Compound; Space group; System; observed; Functional; Remark; Result
strontium nickel oxide (SrNiO2); Cmcm, #63; -; -; r2SCAN+rVV10; -; "DOS near EF (about ±0.4 eV) 0.250 states/eV per atom; largest on-site spin moment 0.000 μ_B"
CuAu-ordered InAlAs2; P-4m2, #115; -; -; PET-MAD-S 1.6 (machine-learned potential); -; bulk elastic modulus 63 GPa
L12 Co3Ta; -; (111) face, slab thickness = 10.5 Å; -; DFT (PBE); -; E_vac − EF 4.90 eV
IrCoAl2 intermetallic; -; thin (110)-oriented layer, ≈8 Å thick, Al → Ag substitution at the outermost Al sites; -; DFT (LDA); -; net spin moment 0.19 μB per atom
PtNi3 intermetallic; C2/m, #12; (100) face, slab thickness = 8.5 Å; -; MEAM (force field); -; surface energy σ 1.61 J/m^2
A-type Gd2O3; -; (0001) face, slab thickness = 11.9 Å; -; DFT (PBE); -; ionisation energy 5.87 eV
hafnium zirconium nitride (HfZr7N8); C2/m, #12; lead atom occupying a zirconium lattice site (Pb_Zr) (site 2 of 4), substituted fraction x = 1/14; -; DFT (r2SCAN); -; DOS near EF (about ±0.4 eV) 0.313 states/eV per atom
MoSeS; -; 2D sheet; -; PW91; -; calculated bandgap 1.54 eV
CdMgTe2; P3m1; (11-20) surface, 4.6 Å film; -; DFT (PBEsol); -; calculated minimum direct band gap 2.611 eV
Hf2Ti3N5; I4/mmm; -; -; DFT (PBEsol); -; "unit cell dimension a 3.076 Å; unit cell dimension c 21.64 Å"
ZrGeSi4N8; Pm, #6; -; -; DFT (PBE); -; mean atomic volume 12.0 Å3/atom
rock-salt PbS; Fm-3m; -; volume = 26.15 Å³/atom (diffraction); DFT (LDA); -; mean atomic volume 25.0 Å3/atom
Al3Ga2As3Sb2; P1, #1; -; -; r2SCAN0; -; "calculated largest Eg near the Fermi energy 2.037 eV; calculated electronic gap between occupied and empty levels 2.037 eV"
cesium potassium chloride (Cs3KCl4); Im-3m, #229; -; -; HSE06@PBE; -; calculated bandgap 6.31 eV
r-BN; R3m; sheet, 1 layer; BN (hexagonal layered, P63/mmc): smallest direct gap = 6.36 eV (film, 300 K, photocurrent excitation spectroscopy); PBE0@PBE; -; calculated minimum direct band gap 6.866 eV
Ti3Se4; P63/m; -; -; DFT (r2SCAN); -; DOS near EF (about ±0.4 eV) 0.596 states/eV per atom
GeSb2Te4; R3m, #160; 2D sheet, 1 layer thick; -; rev-vdW-DF2; doubtful; ionisation energy 5.32 eV
Cd3SSe2; Imm2, #44; -; -; DFT (PBEsol); -; calculated bandgap 0.60 eV
tantalum niobium nitride (TaNbN2); P-6m2, #187; (11-20) face, slab thickness = 5.9 Å; -; DFT (PBE); -; DOS near EF (about ±0.2 eV) 0.629 states/eV per atom
Hg6S5I; P1, #1; pair in the close arrangement; -; optB88-vdW; doubtful: it includes the strain energy of another functional's geometry; defect–defect interaction energy (negative if attractive) 1.201 eV
molybdenum cobalt boride (MoCo2B4); Immm, #71; (001) face, slab thickness = 6.2 Å; -; DFT (LDA); -; surface energy σ 2.93 J/m^2
V; Im-3m; (110) surface, 6.4 Å film; -; DFT (PBEsol); -; DOS near EF (about ±0.2 eV) 1.690 states/eV per atom
diamond-cubic Ge; -; (001) face, 9.9 Å film with H-terminated surfaces; -; DFT (PBEsol); -; electron affinity 3.62 eV
gallium aluminum phosphide (Ga2AlP3); P3m1, #156; (11-20) face, slab thickness = 7.7 Å; -; DFT (LDA); -; electron affinity 4.52 eV
L12 Au3Pt; -; neutral gold-on-platinum antisite defect (Au_Pt), cell size N_atoms = 32; -; DFT (PBEsol); doubtful; DOS near EF (about ±0.4 eV) 0.388 states/eV per atom
MnP-type WP; Pnma, #62; (001) face, slab thickness = 12.5 Å; -; DFT (r2SCAN); -; DOS near EF (about ±0.2 eV) 0.487 states/eV per atom
magnesium telluride (MgTe); P63mc, #186; (10-10) face, slab thickness = 3.9 Å; bulk MgTe (F-43m): band gap = 3.6 eV; HSE06@PBE; -; calculated bandgap 3.64 eV
iridium oxide (IrO2); P42/mnm, #136; (110) face, slab thickness = 9.5 Å; -; r2SCAN+D3(BJ); -; surface energy σ 2.03 J/m^2
chalcopyrite CuGaSe2; I-42d; (110) surface, 5.9 Å film; CuGaSe2 (I-42d): electron affinity = 4 eV; PBE+D3(BJ); -; electron affinity 4.66 eV
tetragonal GaAgS2; -; (110) face, slab thickness = 10.0 Å; -; PBE+D3(BJ); -; ionisation energy 5.97 eV
ZrCeO2S2; R3m, #160; 2D sheet, 1 layer thick; -; DFT (PBE); doubtful; ionisation energy 7.47 eV
indium gallium antimonide (InGaSb2); P3m1, #156; -; -; DFT (r2SCAN); -; "unit cell dimension a 4.475 Å; unit cell dimension c 7.398 Å"